Computed values

NbNi3 (Pmmn), (001) surface, 13.5 Å film by DFT-r2SCAN → calculated band gap 0.00 eV
CoGa2Al6(10-10) (P-62m), 17.8 Å film by PET-OMat-S (machine-learned potential) → surface energy 0.83 J/m²
BeZnSe2 (P-4m2), v_Zn⁰ center, 32-atom cell, from the pure elements by DFT-r2SCAN → defect formation energy 3.57 eV
rutile tin(IV) oxide(101), 10.7 Å film by HSEsol → calculated smallest direct gap 2.231 eV [measured: bulk SnO2 (P42/mnm): band gap 3.6 eV (300 K, optical)]
Mg2Cu3Ge (P63/mmc), Cd substituting for Mg, 1 in 12 by DFT-PBEsol → substitution energy 0.52 eV
UBiTe(100) (P4/nmm), 6.5 Å film by PBEsol+D4 → work function 3.97 eV
Ca6O5F(010) (C2/m), 15.2 Å film by AM05 → density of states within about 0.2 eV of the Fermi level 0.119 states/eV per atom
KNaLiLaI6 (R3) by DFT (LDA) → energy of formation -1.70 eV per atom
ordered Mg0.25Cd0.75Se0.5Te0.5 (P3m1), As_Se center (site 1 of 4), 1 in 12 by MACE-MPA-0+D3(BJ) (machine-learned potential) → substitution energy 1.30 eV
SrAg2In5 (Immm), (010) surface, 12.2 Å film by DFT-r2SCAN → density of states within about 0.2 eV of the Fermi level 0.375 states/eV per atom
scheelite-type ScVO4 (I41/a), (001) surface, 7.9 Å film by DFT-HSE06 → calculated band gap 4.04 eV [measured: bulk ScVO4 (I41/amd): optical gap 3.49 eV (77 K, lowest band of the luminescence excitation spectrum)]
C15 NbCr2 (Fd-3m), Bi_Cr center, 1 in 16 by DFT-HSE06 → density of states within about 0.4 eV of the Fermi level 0.601 states/eV per atom
KMgSbBr6 (P312) by OFR2 → volume 33.2 Å³ per atom
Co2NiCu2(10-11) (R-3m), 4.3 Å film by DFT-r2SCAN → surface energy 2.21 J/m²
infinite-layer SrCuO2 by DFT-r2SCAN → volume 13.2 Å³ per atom
ScCrAs2(11-20) (R-3m), 3.8 Å film by DFT-HSE06 → net moment 0.75 μB per atom
AuAl (Cmcm) by DFT-PBEsol → density of states within about 0.4 eV of the Fermi level 0.252 states/eV per atom
Co2Ni3Al2 (C2/m) by DFT-r2SCAN → density of states within about 0.4 eV of the Fermi level 0.689 states/eV per atom, spin polarisation near the Fermi level -45.82 %, largest spin moment on one atom 1.739 μB
HfZrNbN3 (P-6m2) by MS-B86bl → density of states within about 0.4 eV of the Fermi level 0.240 states/eV per atom
Sr2Cu3Al6, (10-10) film, about 13 Å thick (on the ordered crystal's own axes), with Au for the outermost Cu by DFT-PBEsol → calculated band gap 0.00 eV
Ge2C (I4_1/amd), Ge_i⁰ center, 30-atom cell, C-rich by vdW-DF-cx (remark: doubtful: it includes the strain energy of another functional's geometry) → defect formation energy 2.20 eV
Ti3CrN4(11-20) (R-3m), 5.9 Å film by DFT-HSE06 (remark: doubtful: it includes the strain energy of another functional's geometry) → surface energy 3.05 J/m²
ordered TaWS0.5Se3.5 (P3m1), v_Ta⁰ center (site 2 of 2), 48-atom cell by r2SCAN+D3(BJ) → mean outward shift of the defect site's first shell of neighbours 0.026 Å, largest shift of a host atom 0.104 Å
Au2Ag3Zn6(100) (C2/m), 12.5 Å film by DFT-r2SCAN → mean distance to the nearest neighbour 2.611 Å, distance between the film's outermost nuclei 10.44 Å, shortest distance between two atoms 2.557 Å
Nb2Si3C5 (P3m1) by PBEsol+DMFT → largest lasting moment of a d shell in the paramagnet 0.133 μB, largest instantaneous moment of a d shell 1.629 μB
Sc3TaCo4 (P4/mmm) by DFT-r2SCAN → density of states within about 0.4 eV of the Fermi level 0.434 states/eV per atom, spin polarisation near the Fermi level 55.04 %, largest spin moment on one atom 1.270 μB
Cu2Al3 (P-3m1) by BEEF-vdW → density of states within about 0.4 eV of the Fermi level 0.285 states/eV per atom
CoPd4Al5(101) (P4/mmm), 11.6 Å film by DFT-r2SCAN (remark: doubtful) → work function 4.29 eV
Mn3Co2Te6 (R-3) by PET-OMat-S (machine-learned potential) → shear modulus (Hill average) 28.94 GPa, Young's modulus (Hill average) 70.13 GPa, elastic constant C11 76.46 GPa, elastic constant C12 15.15 GPa, elastic constant C13 27.93 GPa, elastic constant C33 69.93 GPa
ZrTa2MoS8 (Pmm2) by HSE06+D3(BJ) → net moment 0.06 μB per atom
Gd3CuSnS7 (P6_3) by DFT-PBEsol → lattice constant a 9.781 Å, lattice constant c 6.003 Å [measured: a = 9.8 Å (hexagonal)]
AuSn2Sb(11-20) (R-3m), 8.4 Å film by DFT-HSE06 → calculated band gap 0.00 eV